Relaxed structures from a DFT study of Br on O's site in WO3 (P21/c)

They can include metastable forms and reference structures, such as a clean host or a free molecule. Learned potentials proposed many of the starting structures, and made any amorphous part.

A periodic cell (1 Br, 47 O and 16 W atoms, charge +6, net moment 1 μB), relaxed in HSE06 with forces of up to 0.17 eV/Å left:
64
Lattice="0 -10.3897 0 10.5708 0 0.0118 5.0934 -5.1948 7.7434" pbc="T T T"
O 3.657 -6.831 0.037
O 9.295 -6.829 0.041
O 6.77 -3.457 0.15
O 10.312 -10.139 1.529
W 1.195 -9.136 1.498
W 6.461 -9.267 1.617
O 5.087 -4.958 1.584
W 1.173 -4.046 1.615
O 2.401 -10.423 1.75
O 5.006 -10.327 1.65
O 7.636 -5.347 1.722
O 10.292 -5.08 1.699
O 7.707 -10.612 1.834
O 2.373 -5.472 1.842
O 5.25 -7.701 1.931
O 10.647 -2.413 1.974
O 7.947 -7.99 2.067
W 8.96 -6.533 2.112
W 4.108 -6.318 2.102
W 6.62 -3.775 2.115
O 2.675 -2.742 2.052
W 3.801 -11.766 2.18
W 9.27 -11.666 2.214
O 5.395 -2.455 2.201
O 10.757 -7.637 2.276
O 8.063 -2.773 2.404
O 2.46 -8.1 2.802
O 6.345 -9.308 3.773
Br 12.002 -7.142 3.841
O 9.105 -6.316 3.836
O 4.074 -6.155 3.84
O 11.665 -4.07 3.792
O 3.812 -11.489 3.875
O 9.407 -11.333 3.9
O 6.386 -4.373 3.855
O 12.801 -7.715 5.288
O 7.609 -12.904 5.407
W 6.353 -9 5.477
O 10.336 -8.142 5.485
W 11.684 -3.783 5.512
O 4.971 -13.233 5.609
O 12.873 -12.832 5.619
O 4.872 -7.943 5.615
O 7.618 -7.706 5.561
W 6.593 -3.988 5.635
O 10.173 -13.173 5.686
O 13.145 -5.137 5.809
O 5.232 -10.574 5.946
O 7.855 -10.323 5.867
O 13.129 -10.236 5.921
O 10.558 -5.466 5.883
W 14.517 -11.817 6.046
W 9.219 -6.65 5.998
O 7.915 -5.131 5.953
W 8.946 -11.702 6.09
W 14.442 -6.36 6.092
W 11.701 -9.267 6.269
O 5.31 -5.32 6.264
O 10.542 -10.607 6.364
O 6.551 -13.818 7.612
O 11.699 -14.201 7.653
O 6.408 -8.97 7.657
O 9.113 -6.873 7.707
O 14.148 -6.773 7.745

A periodic cell (1 Br, 47 O and 16 W atoms, charge +5), relaxed in HSE06 with forces of up to 0.10 eV/Å left:
64
Lattice="0 -10.3897 0 10.5708 0 0.0118 5.0934 -5.1948 7.7434" pbc="T T T"
O 9.516 -6.876 0.046
O 9.256 -1.537 0.055
O 6.627 -3.336 0.175
O 2.451 -10.504 1.455
W 1.352 -9.122 1.49
W 6.62 -9.225 1.62
O 7.719 -5.273 1.554
W 1.327 -4.027 1.618
O 7.808 -10.566 1.749
O 2.557 -5.338 1.725
O 5.085 -10.255 1.76
O 10.447 -5.171 1.781
O 5.1 -5.018 1.753
O 10.425 -10.112 1.869
O 8.05 -7.913 1.995
O 5.398 -7.656 2.049
O 2.774 -2.698 1.994
O 10.753 -2.451 2.03
W 8.999 -6.36 2.131
W 6.414 -3.886 2.081
W 3.869 -11.676 2.18
O 2.656 -7.987 2.194
W 3.954 -6.628 2.203
W 9.257 -1.468 2.181
O 8.077 -2.806 2.277
O 5.424 -2.414 2.367
O 10.727 -7.765 2.677
O 6.548 -9.289 3.785
O 11.863 -4.069 3.783
O 9.308 -11.427 3.889
O 3.675 -11.336 3.857
Br 10.091 -8.921 3.856
O 3.957 -6.286 3.893
O 8.919 -6.136 3.852
O 6.613 -4.395 3.856
O 10.36 -8.005 5.333
O 5.006 -13.204 5.415
O 7.689 -12.908 5.511
W 6.459 -9.011 5.494
W 11.757 -3.824 5.495
O 10.294 -13.133 5.597
O 4.99 -7.97 5.604
O 7.724 -7.686 5.629
O 12.939 -7.749 5.593
W 6.515 -3.83 5.598
O 12.972 -12.843 5.684
O 10.577 -5.38 5.828
O 5.286 -10.594 5.876
O 7.916 -10.331 5.907
O 13.203 -5.121 5.93
W 14.519 -11.769 6.089
W 9.176 -11.607 6.058
O 10.631 -10.435 6.063
W 9.084 -6.366 6.067
W 14.45 -6.402 6.084
O 5.343 -5.349 6.069
O 7.905 -5.029 6.232
O 13.237 -10.284 6.295
W 11.963 -9.057 6.274
O 6.298 -13.791 7.595
O 6.404 -8.964 7.65
O 11.694 -14.16 7.654
O 9.054 -11.962 7.745
O 9.288 -6.821 7.722

A periodic cell (1 Br, 47 O and 16 W atoms, charge +3), relaxed in HSE06 with forces of up to 0.15 eV/Å left:
64
Lattice="0 -10.3897 0 10.5708 0 0.0118 5.0934 -5.1948 7.7434" pbc="T T T"
O 9.513 -6.821 0.111
O 6.584 -3.468 0.086
O 4.011 -1.43 0.101
O 10.283 -10.166 1.467
W 1.115 -9.093 1.546
O 7.686 -10.517 1.662
W 6.443 -9.061 1.652
O 7.751 -5.373 1.683
O 2.483 -5.264 1.701
O 5.073 -5.005 1.689
W 1.197 -3.855 1.654
O 4.998 -10.176 1.8
O 10.381 -5.044 1.822
W 6.551 -4.091 1.948
O 10.661 -2.355 2.049
W 9.049 -11.725 2.097
O 2.702 -7.936 2.091
O 8.059 -7.932 2.056
O 5.399 -7.555 2.056
O 2.736 -2.652 2.072
O 2.246 -10.431 2.218
W 9.246 -6.591 2.227
W 3.786 -6.535 2.153
O 8.015 -2.79 2.163
W 4.014 -11.779 2.275
O 5.446 -2.436 2.271
O 10.761 -7.706 2.363
O 9.075 -11.37 3.804
O 6.57 -9.278 3.801
O 6.536 -4.3 3.827
O 11.887 -4.05 3.819
O 9.103 -6.254 3.917
O 3.87 -6.201 3.858
O 3.912 -11.455 3.99
Br 11.764 -10.598 3.97
O 10.291 -13.1 5.496
O 7.639 -12.84 5.526
W 6.477 -8.953 5.506
O 4.962 -7.961 5.519
O 12.919 -7.724 5.487
W 11.767 -3.755 5.526
O 5.005 -13.188 5.56
W 6.391 -3.874 5.584
O 12.994 -12.829 5.739
O 10.751 -10.571 5.715
O 10.269 -7.976 5.664
O 7.659 -7.597 5.674
O 10.616 -5.344 5.937
W 9.004 -11.668 5.959
O 5.398 -10.562 5.97
O 8.001 -10.195 5.965
W 14.382 -6.438 6.013
O 5.35 -5.385 6.032
O 13.212 -5.095 5.977
O 7.957 -4.99 6.04
W 11.723 -8.899 6.087
W 9.125 -6.339 6.121
W 14.467 -11.547 6.173
O 13.288 -10.216 6.33
O 6.49 -13.943 7.613
O 11.588 -14.028 7.676
O 9.105 -11.904 7.671
O 6.344 -8.827 7.68
O 14.278 -6.833 7.703

A periodic cell (1 Br, 47 O and 16 W atoms, charge +2, net moment 1 μB), relaxed in HSE06 with forces of up to 0.25 eV/Å left:
64
Lattice="0 -10.3897 0 10.5708 0 0.0118 5.0934 -5.1948 7.7434" pbc="T T T"
O 3.762 -6.864 0.042
O 9.41 -6.843 0.042
O 4.079 -1.598 0.014
O 9.161 -1.57 0.032
O 6.628 -3.355 0.174
O 2.519 -10.48 1.425
W 1.282 -9.205 1.448
O 10.397 -10.22 1.48
W 6.457 -9.06 1.641
W 1.172 -3.876 1.641
O 5.112 -10.255 1.692
O 7.794 -5.322 1.682
O 5.098 -5.072 1.69
O 10.393 -5.086 1.736
O 7.771 -10.48 1.784
O 2.482 -5.308 1.797
O 5.363 -7.604 2.015
W 6.544 -4.112 1.964
O 10.672 -2.405 2.012
O 8.028 -7.912 2.094
O 2.717 -2.7 2.068
W 3.964 -11.792 2.164
W 9.088 -11.701 2.171
W 9.307 -6.656 2.216
W 3.748 -6.579 2.208
O 2.672 -8.013 2.263
O 10.745 -7.738 2.254
O 8.024 -2.718 2.344
O 5.394 -2.457 2.321
O 3.724 -11.281 3.838
O 6.476 -9.281 3.791
O 6.515 -4.35 3.836
O 11.766 -4.073 3.807
O 9.372 -11.262 3.873
O 3.92 -6.256 3.907
O 9.158 -6.252 3.903
Br 11.763 -10.341 3.951
O 4.973 -13.121 5.426
O 7.666 -12.849 5.412
W 6.517 -9.037 5.508
W 11.804 -3.841 5.525
W 6.445 -14.112 5.555
O 10.282 -13.093 5.641
O 12.964 -12.832 5.611
O 10.266 -8.011 5.602
O 4.977 -7.942 5.639
O 12.907 -7.694 5.613
O 7.664 -7.649 5.6
O 5.276 -10.54 5.934
O 7.888 -10.306 5.903
O 10.57 -5.33 5.946
O 13.183 -5.1 5.905
W 9.177 -11.638 6.133
W 14.392 -11.58 6.111
W 9.092 -6.363 6.064
W 14.493 -6.432 6.076
O 5.299 -5.297 6.114
O 7.891 -5.046 6.078
W 11.715 -8.872 6.157
O 13.177 -10.25 6.272
O 10.529 -10.502 6.428
O 6.424 -13.776 7.545
O 11.71 -14.045 7.668
O 6.41 -8.888 7.665

A periodic cell (1 Br, 47 O and 16 W atoms, charge +1), relaxed in HSE06 with forces of up to 0.17 eV/Å left:
64
Lattice="0 -10.3897 0 10.5708 0 0.0118 5.0934 -5.1948 7.7434" pbc="T T T"
O 3.782 -6.838 0.04
O 9.172 -1.572 0.011
O 9.403 -6.857 0.06
O 6.641 -3.449 0.124
O 2.509 -10.523 1.464
O 10.367 -10.239 1.498
W 1.267 -9.237 1.48
O 5.093 -10.236 1.696
W 6.444 -9.043 1.654
O 7.781 -5.36 1.697
O 5.088 -5.071 1.689
O 10.383 -5.064 1.736
W 1.156 -3.844 1.656
O 7.74 -10.497 1.772
O 2.462 -5.307 1.794
W 6.547 -4.108 1.922
O 5.379 -7.592 2.032
O 10.681 -2.387 2.043
O 8.045 -7.939 2.119
O 2.736 -2.718 2.1
W 3.972 -11.793 2.18
W 9.058 -11.693 2.19
O 2.693 -8.008 2.203
O 10.758 -7.718 2.211
W 9.305 -6.656 2.201
W 3.733 -6.558 2.184
O 5.425 -2.456 2.224
O 8.036 -2.761 2.264
O 6.474 -9.295 3.803
O 6.504 -4.298 3.819
O 11.768 -4.074 3.821
O 3.861 -11.366 3.868
O 9.216 -11.352 3.891
O 3.898 -6.251 3.894
O 9.191 -6.255 3.898
Br 11.822 -10.122 3.953
O 4.946 -13.159 5.48
O 7.627 -12.82 5.456
W 6.504 -9.015 5.518
W 11.8 -3.801 5.536
O 10.261 -13.103 5.639
O 12.94 -12.787 5.613
O 4.952 -7.956 5.624
O 10.241 -7.989 5.628
O 7.639 -7.618 5.588
O 12.883 -7.631 5.605
W 6.44 -3.725 5.554
O 7.908 -10.258 5.932
O 13.205 -5.052 5.924
O 5.319 -10.553 5.973
O 10.588 -5.323 5.968
O 7.908 -5.022 6.04
W 9.171 -11.612 6.117
W 14.404 -11.558 6.129
W 11.719 -8.863 6.07
W 14.483 -6.412 6.064
W 9.104 -6.347 6.059
O 5.325 -5.326 6.088
O 13.247 -10.217 6.328
O 10.546 -10.518 6.392
O 6.43 -13.842 7.56
O 11.706 -14.016 7.68
O 6.404 -8.843 7.68
O 9.146 -6.777 7.747

A periodic cell (1 Br, 47 O and 16 W atoms, net moment 1 μB), relaxed in HSE06 with forces of up to 0.14 eV/Å left:
64
Lattice="0 -10.3897 0 10.5708 0 0.0118 5.0934 -5.1948 7.7434" pbc="T T T"
O 4.064 -1.599 0.015
O 9.196 -1.572 0.021
O 9.414 -6.874 0.071
O 3.823 -6.84 0.052
O 6.65 -3.425 0.161
O 2.518 -10.525 1.46
O 10.371 -10.237 1.496
W 1.273 -9.236 1.5
O 7.74 -10.493 1.744
O 5.09 -10.244 1.698
W 6.438 -9.047 1.653
O 7.791 -5.355 1.691
O 5.095 -5.071 1.691
O 10.383 -5.073 1.742
W 1.151 -3.847 1.655
O 2.463 -5.308 1.773
O 5.38 -7.593 2.046
W 6.551 -4.11 1.96
O 10.678 -2.387 2.043
O 8.039 -7.942 2.095
O 2.73 -2.727 2.073
W 3.967 -11.8 2.17
W 9.059 -11.687 2.175
O 2.699 -8.002 2.204
O 10.754 -7.724 2.227
W 9.299 -6.659 2.197
W 3.738 -6.551 2.176
O 5.422 -2.465 2.238
O 8.038 -2.752 2.264
O 6.48 -9.314 3.778
O 6.521 -4.295 3.825
O 11.77 -4.082 3.798
O 3.824 -11.384 3.851
O 9.207 -11.328 3.872
Br 11.817 -10.122 3.942
O 9.156 -6.266 3.887
O 3.888 -6.232 3.883
O 5.037 -13.077 5.501
O 7.703 -12.86 5.486
W 6.452 -9.134 5.511
W 11.743 -3.921 5.532
O 10.34 -13.009 5.617
O 12.974 -12.829 5.647
O 5.04 -7.871 5.605
O 10.347 -7.89 5.63
O 7.682 -7.674 5.619
O 12.965 -7.677 5.621
W 6.471 -3.772 5.599
O 5.244 -10.505 5.915
O 7.88 -10.284 5.929
O 10.516 -5.269 5.916
O 13.175 -5.072 5.922
W 14.329 -11.661 6.126
W 9.173 -11.643 6.114
W 11.751 -8.903 6.122
W 9.033 -6.47 6.052
W 14.469 -6.452 6.059
O 5.274 -5.252 6.072
O 7.875 -5.053 6.051
O 13.216 -10.242 6.35
O 10.497 -10.428 6.384
O 6.443 -13.82 7.591
O 11.676 -14.026 7.676
O 6.38 -8.864 7.677

A periodic cell (1 Br, 47 O and 16 W atoms, charge +5), relaxed in DD-RSH-CAM with forces of up to 0.19 eV/Å left:
64
Lattice="0 -10.3897 0 10.5708 0 0.0118 5.0934 -5.1948 7.7434" pbc="T T T"
O 9.532 -6.837 0.036
O 9.239 -1.466 0.041
O 6.611 -3.397 0.175
O 2.52 -10.451 1.464
W 1.35 -9.143 1.479
W 6.618 -9.23 1.63
O 7.77 -5.224 1.586
W 1.323 -4.036 1.626
O 7.861 -10.5 1.815
O 5.144 -10.306 1.791
O 2.599 -5.283 1.804
O 10.49 -5.214 1.815
O 5.151 -5.068 1.797
O 10.494 -10.179 1.854
O 8.024 -7.865 1.97
O 5.35 -7.695 1.993
O 2.731 -2.652 1.959
O 10.701 -2.498 1.976
W 9 -6.355 2.138
W 6.412 -3.893 2.088
W 3.868 -11.688 2.171
O 2.605 -7.938 2.153
W 3.942 -6.643 2.201
O 8.028 -2.747 2.238
W 9.252 -1.466 2.179
O 5.38 -2.465 2.335
O 10.684 -7.806 2.653
O 3.672 -11.375 3.837
O 6.524 -9.214 3.8
O 8.922 -6.171 3.849
O 11.831 -4 3.801
O 9.338 -11.482 3.878
Br 10.093 -8.886 3.884
O 3.964 -6.374 3.888
O 6.639 -4.344 3.862
O 10.426 -7.948 5.305
O 5.062 -13.144 5.427
W 6.468 -9.001 5.503
W 11.763 -3.816 5.505
O 7.734 -12.959 5.563
O 12.981 -7.804 5.644
W 6.515 -3.823 5.604
O 10.349 -13.077 5.67
O 13.027 -12.901 5.711
O 5.046 -7.924 5.674
O 7.78 -7.737 5.659
O 7.872 -10.381 5.837
O 10.517 -5.326 5.806
O 5.229 -10.541 5.85
O 13.151 -5.174 5.867
O 10.563 -10.371 6.025
O 5.282 -5.297 6.013
W 14.524 -11.757 6.091
W 9.161 -11.601 6.054
W 9.074 -6.356 6.064
W 14.437 -6.392 6.079
O 7.842 -5.087 6.225
O 13.167 -10.349 6.273
W 11.957 -9.081 6.283
O 6.275 -13.84 7.591
O 11.717 -14.22 7.672
O 9.032 -11.881 7.738
O 6.43 -9.04 7.666
O 9.304 -6.788 7.705

A periodic cell (1 Br, 47 O and 16 W atoms, charge +3), relaxed in DD-RSH-CAM with forces of up to 0.34 eV/Å left:
64
Lattice="0 -10.3897 0 10.5708 0 0.0118 5.0934 -5.1948 7.7434" pbc="T T T"
O 9.526 -6.767 0.104
O 6.576 -3.536 0.097
O 4.014 -1.361 0.093
O 10.321 -10.208 1.48
W 1.113 -9.104 1.533
O 7.733 -10.462 1.728
W 6.445 -9.063 1.655
O 7.804 -5.315 1.744
O 5.132 -5.058 1.739
W 1.201 -3.857 1.659
O 2.534 -5.213 1.757
O 5.041 -10.214 1.852
O 10.434 -5.083 1.869
O 2.667 -7.892 2.021
O 8.025 -7.881 2.009
O 5.361 -7.593 2.008
W 6.557 -4.09 1.963
O 2.69 -2.596 2.018
O 10.621 -2.397 2.005
W 9.053 -11.724 2.093
W 3.783 -6.536 2.144
O 7.962 -2.727 2.114
W 9.245 -6.592 2.224
O 5.389 -2.481 2.227
W 4.005 -11.785 2.271
O 2.268 -10.38 2.264
O 10.724 -7.744 2.315
O 9.101 -11.436 3.796
O 6.56 -9.2 3.812
O 3.866 -6.283 3.848
O 6.537 -4.218 3.832
O 11.877 -3.976 3.829
O 9.114 -6.325 3.911
O 3.895 -11.516 3.977
Br 11.759 -10.564 3.975
W 6.478 -8.95 5.514
O 12.959 -7.772 5.528
W 11.772 -3.748 5.531
O 5.052 -13.143 5.598
O 10.334 -13.061 5.555
O 7.685 -12.89 5.575
O 5.005 -7.92 5.577
W 6.388 -3.869 5.594
O 10.722 -10.53 5.677
O 10.312 -7.936 5.708
O 7.7 -7.652 5.729
O 13.028 -12.87 5.786
O 5.346 -10.525 5.923
O 7.962 -10.246 5.9
O 10.568 -5.301 5.895
O 13.166 -5.138 5.913
W 9.006 -11.673 5.955
W 14.371 -6.436 6.007
O 5.292 -5.34 5.981
O 7.905 -5.052 5.976
W 11.728 -8.9 6.104
W 9.121 -6.336 6.12
W 14.458 -11.546 6.173
O 13.252 -10.259 6.317
O 6.502 -14.012 7.605
O 11.593 -14.098 7.69
O 9.106 -11.827 7.661
O 6.343 -8.9 7.694
O 14.263 -6.765 7.692

A periodic cell (1 Br, 47 O and 16 W atoms, charge +2, net moment 1 μB), relaxed in DD-RSH-CAM with forces of up to 0.19 eV/Å left:
64
Lattice="0 -10.3897 0 10.5708 0 0.0118 5.0934 -5.1948 7.7434" pbc="T T T"
O 9.412 -6.764 0.028
O 4.064 -1.511 0.009
O 9.108 -1.53 0.019
O 3.727 -6.824 0.064
O 6.676 -3.415 0.181
O 10.454 -10.278 1.388
W 1.282 -9.222 1.447
O 2.574 -10.43 1.526
W 6.425 -9.028 1.645
W 1.158 -3.853 1.641
O 7.857 -5.254 1.744
O 5.161 -5.143 1.714
O 7.825 -10.421 1.829
O 5.174 -10.305 1.758
O 10.463 -5.135 1.793
O 2.539 -5.261 1.88
O 10.634 -2.448 1.915
O 7.973 -7.852 2.031
O 5.305 -7.652 1.962
W 6.535 -4.121 1.989
O 2.683 -2.662 2.028
W 9.062 -11.673 2.085
W 3.964 -11.8 2.176
O 10.68 -7.798 2.167
W 9.297 -6.655 2.198
W 3.709 -6.566 2.226
O 5.358 -2.519 2.236
O 2.609 -7.954 2.264
O 7.995 -2.641 2.338
O 9.473 -11.255 3.808
O 6.471 -9.203 3.8
O 6.494 -4.29 3.841
O 11.744 -3.983 3.819
O 3.784 -11.403 3.853
Br 11.605 -10.289 3.942
O 3.945 -6.315 3.921
O 9.173 -6.34 3.889
O 7.731 -12.898 5.424
O 5.046 -13.073 5.496
W 6.546 -9.063 5.514
W 11.829 -3.854 5.531
W 6.477 -14.099 5.58
O 12.953 -7.759 5.631
O 10.329 -13.024 5.712
O 13.014 -12.89 5.661
O 5.04 -7.887 5.715
O 10.317 -7.941 5.673
O 7.719 -7.723 5.654
O 7.844 -10.381 5.821
O 13.108 -5.163 5.836
O 5.213 -10.475 5.893
O 10.487 -5.254 5.904
O 7.809 -5.126 6.005
W 14.383 -11.566 6.097
W 9.091 -6.365 6.062
W 14.505 -6.446 6.059
O 5.207 -5.239 6.101
W 9.191 -11.648 6.173
O 13.116 -10.304 6.222
W 11.727 -8.877 6.173
O 10.453 -10.442 6.46
O 6.505 -13.833 7.544
O 11.696 -14.112 7.678
O 6.437 -8.981 7.675

A periodic cell (1 Br, 47 O and 16 W atoms, charge +1), relaxed in DD-RSH-CAM with forces of up to 0.41 eV/Å left:
64
Lattice="0 -10.3897 0 10.5708 0 0.0118 5.0934 -5.1948 7.7434" pbc="T T T"
O 3.772 -6.776 0.034
O 9.428 -6.803 0.055
O 6.638 -3.496 0.133
O 2.558 -10.477 1.497
O 10.423 -10.289 1.518
W 1.278 -9.243 1.473
W 6.447 -9.05 1.654
O 7.832 -5.304 1.745
O 5.143 -5.12 1.723
W 1.16 -3.851 1.657
O 7.798 -10.437 1.83
O 5.149 -10.283 1.751
O 2.515 -5.259 1.846
O 10.439 -5.112 1.79
W 6.556 -4.111 1.933
O 5.337 -7.638 1.979
O 2.691 -2.671 2.049
O 10.635 -2.436 1.99
O 8.002 -7.883 2.059
W 3.968 -11.801 2.175
W 9.059 -11.691 2.185
O 2.65 -7.957 2.16
O 10.709 -7.77 2.173
W 9.305 -6.663 2.199
W 3.735 -6.557 2.18
O 7.989 -2.702 2.225
O 5.373 -2.505 2.189
O 6.469 -9.22 3.812
O 6.501 -4.235 3.826
O 11.76 -3.995 3.83
O 3.839 -11.423 3.857
O 9.245 -11.409 3.881
O 3.913 -6.317 3.885
O 9.185 -6.325 3.893
Br 11.826 -10.099 3.957
O 4.992 -13.109 5.511
O 7.671 -12.866 5.495
W 6.505 -9.013 5.521
W 11.8 -3.8 5.539
W 6.442 -14.108 5.566
O 7.68 -7.671 5.646
O 12.928 -7.682 5.643
O 10.302 -13.062 5.691
O 12.975 -12.831 5.67
O 4.999 -7.913 5.677
O 10.288 -7.94 5.665
O 5.264 -10.51 5.923
O 7.861 -10.309 5.878
O 10.534 -5.277 5.917
O 13.156 -5.098 5.867
O 5.266 -5.278 6.049
O 7.856 -5.075 5.995
W 9.163 -11.607 6.118
W 14.396 -11.552 6.133
W 11.722 -8.856 6.083
W 14.472 -6.409 6.059
W 9.099 -6.344 6.053
O 13.198 -10.264 6.311
O 10.494 -10.472 6.357
O 6.435 -13.887 7.561
O 11.702 -14.094 7.688
O 6.402 -8.924 7.69
O 9.153 -6.71 7.738
O 14.253 -6.698 7.742

A periodic cell (1 Br, 47 O and 16 W atoms, net moment 1 μB), relaxed in DD-RSH-CAM with forces of up to 0.18 eV/Å left:
64
Lattice="0 -10.3897 0 10.5708 0 0.0118 5.0934 -5.1948 7.7434" pbc="T T T"
O 3.804 -6.774 0.047
O 9.452 -6.819 0.064
O 6.643 -3.467 0.174
O 2.562 -10.482 1.483
O 10.431 -10.288 1.506
W 1.283 -9.247 1.494
W 6.438 -9.063 1.652
O 7.844 -5.298 1.734
O 5.153 -5.125 1.726
W 1.153 -3.862 1.657
O 7.798 -10.431 1.803
O 5.145 -10.295 1.754
O 2.516 -5.263 1.834
O 10.438 -5.126 1.804
O 7.995 -7.882 2.026
O 5.334 -7.644 1.988
W 6.56 -4.115 1.978
O 2.684 -2.685 2.01
O 10.629 -2.443 1.979
W 3.956 -11.811 2.162
W 9.067 -11.685 2.172
O 2.654 -7.955 2.163
O 10.704 -7.778 2.196
W 9.299 -6.672 2.195
W 3.74 -6.555 2.174
O 7.988 -2.692 2.232
O 5.363 -2.516 2.207
O 3.8 -11.441 3.833
O 6.475 -9.225 3.789
O 6.525 -4.239 3.826
O 11.763 -3.996 3.809
O 9.248 -11.382 3.859
Br 11.829 -10.086 3.947
O 3.905 -6.305 3.877
O 9.149 -6.344 3.883
O 5.086 -13.027 5.525
O 7.743 -12.904 5.521
W 6.446 -9.131 5.513
W 11.734 -3.92 5.533
W 6.471 -3.762 5.606
O 10.375 -12.967 5.682
O 13.013 -12.871 5.704
O 5.089 -7.822 5.674
O 10.396 -7.841 5.673
O 7.724 -7.723 5.681
O 13.005 -7.725 5.668
O 5.186 -10.454 5.853
O 7.836 -10.33 5.866
O 10.465 -5.222 5.854
O 13.126 -5.112 5.859
W 9.028 -6.468 6.047
O 5.218 -5.198 6.028
O 7.826 -5.1 6.008
W 14.323 -11.658 6.132
W 9.169 -11.634 6.115
W 11.753 -8.902 6.149
W 14.464 -6.444 6.054
O 10.448 -10.382 6.35
O 13.172 -10.285 6.353
O 6.444 -13.861 7.587
O 11.666 -14.11 7.683
O 6.375 -8.955 7.688
O 9.174 -6.725 7.746
O 14.267 -6.695 7.751

A periodic cell (48 O and 16 W atoms), relaxed in DD-RSH-CAM with forces of up to 0.19 eV/Å left:
64
Lattice="0 -10.3897 0 10.5708 0 0.0118 5.0934 -5.1948 7.7434" pbc="T T T"
O 9.254 -6.698 0.045
O 3.965 -1.498 0.043
O 3.931 -6.637 0.051
O 9.218 -1.434 0.059
W 6.534 -9.219 1.685
W 1.346 -8.908 1.708
W 1.249 -4.026 1.679
W 6.631 -3.716 1.706
O 2.485 -10.479 1.833
O 5.109 -10.29 1.784
O 10.449 -10.236 1.806
O 7.772 -5.281 1.836
O 10.393 -5.097 1.786
O 5.162 -5.04 1.796
O 7.788 -10.503 1.87
O 2.501 -5.312 1.862
O 5.38 -7.675 2.049
O 5.348 -2.461 2.045
O 2.741 -7.864 2.127
O 7.973 -7.915 2.103
O 10.638 -7.652 2.061
O 2.68 -2.721 2.102
O 8.016 -2.664 2.129
O 10.657 -2.484 2.053
W 3.783 -11.707 2.196
W 9.376 -11.612 2.206
W 9.07 -6.511 2.2
W 4.089 -6.421 2.197
O 3.878 -11.523 3.909
O 9.297 -11.453 3.923
O 11.783 -9.281 3.861
O 6.436 -9.25 3.851
O 4.009 -6.258 3.916
O 9.159 -6.326 3.915
O 6.5 -4.091 3.851
O 11.721 -4.059 3.856
O 7.698 -12.872 5.614
W 11.903 -9.083 5.567
W 6.438 -8.987 5.557
O 12.988 -7.675 5.628
W 6.617 -3.889 5.556
W 11.723 -3.794 5.561
O 5.015 -13.155 5.712
O 10.272 -13.112 5.722
O 12.951 -12.885 5.67
O 10.302 -7.953 5.726
O 4.989 -7.915 5.722
O 7.668 -7.691 5.665
O 7.853 -10.303 5.907
O 13.163 -10.329 5.927
O 7.874 -5.132 5.926
O 13.14 -5.106 5.914
O 5.249 -10.519 5.971
O 10.549 -10.481 6.05
O 5.264 -5.285 6.042
O 10.532 -5.32 5.976
W 14.516 -11.739 6.077
W 9.137 -11.559 6.092
W 9.227 -6.54 6.076
W 14.421 -6.362 6.098
O 11.714 -14.158 7.722
O 6.494 -14.018 7.732
O 6.43 -8.962 7.715
O 11.781 -8.828 7.728

A periodic cell (1 Br, 47 O and 16 W atoms, charge +6, net moment 1 μB), relaxed in HSE06 with forces of up to 0.28 eV/Å left:
64
Lattice="0 -10.3897 0 10.5708 0 0.0118 5.0934 -5.1948 7.7434" pbc="T T T"
O 3.644 -6.86 0.036
O 9.318 -6.82 0.042
O 6.775 -3.451 0.157
O 10.313 -10.153 1.506
W 1.185 -9.125 1.478
W 6.479 -9.271 1.614
O 5.1 -4.963 1.575
W 1.182 -4.045 1.616
O 5.008 -10.316 1.69
O 7.643 -5.339 1.73
O 10.311 -5.102 1.734
O 7.705 -10.622 1.832
O 2.398 -10.404 1.751
O 2.399 -5.438 1.82
O 5.276 -7.695 1.922
O 7.952 -7.994 2.034
O 2.663 -2.724 2.034
O 10.641 -2.419 1.988
W 8.952 -6.519 2.118
W 4.125 -6.329 2.093
W 6.604 -3.753 2.113
W 3.784 -11.743 2.182
W 9.277 -11.667 2.221
O 5.382 -2.451 2.229
O 10.738 -7.675 2.299
O 8.053 -2.765 2.421
O 2.491 -8.037 2.731
O 6.377 -9.291 3.775
Br 12.057 -7.107 3.823
O 9.083 -6.339 3.846
O 4.084 -6.151 3.828
O 11.685 -4.071 3.79
O 3.775 -11.482 3.88
O 9.42 -11.313 3.903
O 6.386 -4.39 3.854
O 12.792 -7.754 5.241
O 7.608 -12.901 5.39
W 6.352 -9.002 5.481
O 10.311 -8.159 5.535
W 11.683 -3.793 5.513
O 4.97 -13.224 5.587
O 12.878 -12.85 5.641
O 4.863 -7.94 5.595
O 7.604 -7.696 5.597
W 6.591 -3.993 5.627
O 10.179 -13.173 5.673
O 13.133 -5.171 5.794
O 5.235 -10.571 5.926
O 7.864 -10.319 5.878
O 13.121 -10.241 5.934
O 10.551 -5.476 5.859
W 14.518 -11.815 6.046
W 9.219 -6.663 6.011
O 7.907 -5.124 5.962
W 8.936 -11.715 6.093
W 14.452 -6.363 6.097
W 11.682 -9.284 6.284
O 5.301 -5.31 6.283
O 10.547 -10.632 6.404
O 11.689 -14.235 7.643
O 6.532 -13.794 7.601
O 6.373 -8.97 7.653
O 9.119 -6.839 7.727
O 14.149 -6.791 7.743
